- monoclinic InGaAl₄Sb₄P₂ (space group #8): DFT (LDA) calculated smallest direct gap 0.151 eV
- monoclinic MgZnBiSbN₄ (space group #7), biaxially strained by -1% in the (001) plane: DFT-PBEsol cell volume per atom 14.7 Å^3/atom
- orthorhombic MoPt₃ (space group #59): DFT-r2SCAN cell volume per atom 15.2 Å^3/atom
- hexagonal Mg₄CuPdGe₂ (space group #187): WC calculated electronic band gap 0.00 eV
- rhombohedral Sc₂Al₃BN₆ (space group #146): PET-OMat-S (machine-learned potential) formation energy from the elements -1.33 eV per atom
- orthorhombic Mg₂Cd₂SeTe₃ (space group #38): r2SCANh calculated smallest direct gap 2.210 eV, median of the energy distribution of optical transitions 5.794 eV
- RuCo3Ag (space group R3m): TM magnetization M 1.16 Bohr magnetons per atom
- tetragonal CoIn₃ (space group #136), biaxially strained by -0.8% in the (100) plane: DFT-r2SCAN c lattice constant 7.022 angstrom, ρ 8.241 g/cm^3, average nearest-neighbor distance 2.588 angstrom, shortest In–neighbor distance in the first coordination shell 2.575 angstrom, maximum first-shell In–neighbour separation r_max 2.708 angstrom, strain perpendicular to the (100) plane 0.594 % [observed: unstrained CoIn3 (P42/mnm): a = 6.834, c = 7.092 Å (diffraction)]
- trigonal Na₂BePbP₂ (space group #156), biaxially strained by -2% in the (0001) plane: B1WC cell volume per atom 20.8 Å^3/atom
- hexagonal PtCo₅ (space group #189): DFT-PBEsol frequency of the lowest Γ-point optical mode (negative values denote imaginary frequencies) 153.8 cm-1
- orthorhombic Ag₂In₂GaSn₃ (space group #21), biaxially strained by +2% in the (100) plane: v2-sregTM (remark: doubtful) N(E) within ~0.2 eV of E_F 0.347 states/eV per atom
- trigonal PdAg₃Au₃In₅ (space group #156): vdW-DF2 (remark: doubtful: it includes the strain energy of another functional's geometry) formation energy from the elements 0.16 eV per atom
- orthorhombic ScZr₂Cu₃Al₃ (space group #38): PBEsol+SOC cell volume per atom 16.2 Å^3/atom
- Pb3SnSe4 (space group C2/m), at 2 GPa: DFT-HSE06 maximum first-shell Pb–neighbour separation r_max 3.057 angstrom, relative volume change -3.558 %
- rhombohedral titanium (space group #166): DFT-r2SCAN N(E) within ~0.2 eV of E_F 1.082 states/eV per atom, ⟨v_F⟩ 2.952 10⁵ m/s
- triclinic Cr₄SbP₇ (space group #1), under 20 GPa pressure: MACE-MPA-0 (machine-learned potential) cell volume per atom 12.3 Å^3/atom